Calculated properties

Calculations on AgZn2GaSe4 (I-42m) with the RPA on the bulk modulus (on r2SCAN's orbitals) yield a bulk modulus in the random-phase approximation of 64.3 GPa.
With the RPA on the bulk modulus (on r2SCAN's orbitals), we obtain for B1 hafnium nitride a bulk modulus in the random-phase approximation of 292 GPa. In the lab, it shows a bulk modulus of 260 GPa.
With the RPA on the bulk modulus (on r2SCAN's orbitals), we obtain for Zr<sub>2</sub>Ni<sub>3</sub>P<sub>4</sub> (P-4m2) a bulk modulus in the random-phase approximation of 168 GPa.
Calculations on LiCuGe (P4/nmm) with the RPA on the bulk modulus (on r2SCAN's orbitals) yield a bulk modulus in the random-phase approximation of 36.7 GPa.
Calculations on HfMoN (P4/nmm) with the RPA on the bulk modulus (on r2SCAN's orbitals) yield a bulk modulus in the random-phase approximation of 269 GPa.
Calculations on Ta3GaN (Cmcm) with the RPA on the bulk modulus (on r2SCAN's orbitals) yield a bulk modulus in the random-phase approximation of 245 GPa.
Calculations on Cu<sub>3</sub>AlS<sub>4</sub> (I-42m) with the RPA on the bulk modulus (on r2SCAN's orbitals) yield a bulk modulus in the random-phase approximation of 82.2 GPa.
Calculations on La<sub>2</sub>Ni<sub>4</sub>AlSi<sub>3</sub> (P-4m2) with the RPA on the bulk modulus (on r2SCAN's orbitals) yield a bulk modulus in the random-phase approximation of 126 GPa.